First-principles data

formula, symmetry, system, experimental value, theory, remark, result
Ag, -, "(001) film, about 10 Å thick, with Au for the outermost Ag", -, DFT-PBE, -, calculated Eg 0.00 eV
orthorhombic TiNbSi4, Amm2, "substitutional germanium on the silicon site (Ge_{Si}) (site 4 of 4), 12.5% Ge substitution", -, DFT-PBE, -, electronic density of states near the Fermi level (within about 0.4 eV) 0.407 states/eV per atom
AuAlGa, F-43m, "(110) surface, 10.6 Å film", -, r2SCAN+D3(BJ), doubtful: it includes the strain energy of another functional's geometry, surface energy 1.35 J/m^2
monoclinic ordered MoS0.5Se1.5, Cm, "atomically thin sheet, 3L", -, DFT (LDA), -, mh* (harmonic average over directions) 0.956 m₀
Ti3WTe6S2, -, atomically thin sheet, -, WC, doubtful: the smearing may have much effect on the result, largest atomic spin magnetic moment 0.000 μ_B
Cd2Zn3Se2Te3, R3m, "(11-20) surface, 8.7 Å film", -, MACE-MPA-0 (machine-learned potential), -, surface energy 0.17 J/m^2
R8 Ge, R-3, "Al substituting for Ge (site 1 of 2), 1 in 32", -, optB86b-vdW, doubtful: it includes the strain energy of another functional's geometry, energy of substitution 0.06 eV
trigonal ordered W0.5Mo0.5Se0.5S1.5, P3m1, -, -, GFN1-xTB (tight binding), -, Voigt–Reuss–Hill shear modulus 30.53 GPa; Young's modulus E in the Hill approximation 77.76 GPa; mixing energy relative to WMoSe4 and WMoS4 in the P-6m2 structure -29.96 meV atom⁻¹; Poisson's ratio (Hill) 0.273
HfZrS4, C2/m, "sheet, 2 layers", -, r2SCAN+D3(BJ), -, average nearest-neighbor distance 2.543 Å; distance between the outermost atomic planes 8.779 Å; mean layer spacing 5.882 Å
NbSi2, -, "(0001) film, about 13 Å thick", -, vdW-DF2, -, WF 4.05 eV
KSrCO3F, P-6m2, "(11-20) surface, 13.1 Å film", "bulk KSrCO3F (P-6m2): optical gap = 6.36 eV (single crystal, UV transmission cut-off wavelength)", r2SCAN+D3(BJ)-ATM, -, calculated Eg 4.30 eV
tsumoite (bismuth monotelluride), -, "substitutional chlorine on the tellurium site (Cl_{Te}) (site 3 of 3), 1/18 substitution", -, PET-OMAD-S (machine-learned potential), doubtful: it includes the strain energy of another functional's geometry, energy of substitution -0.47 eV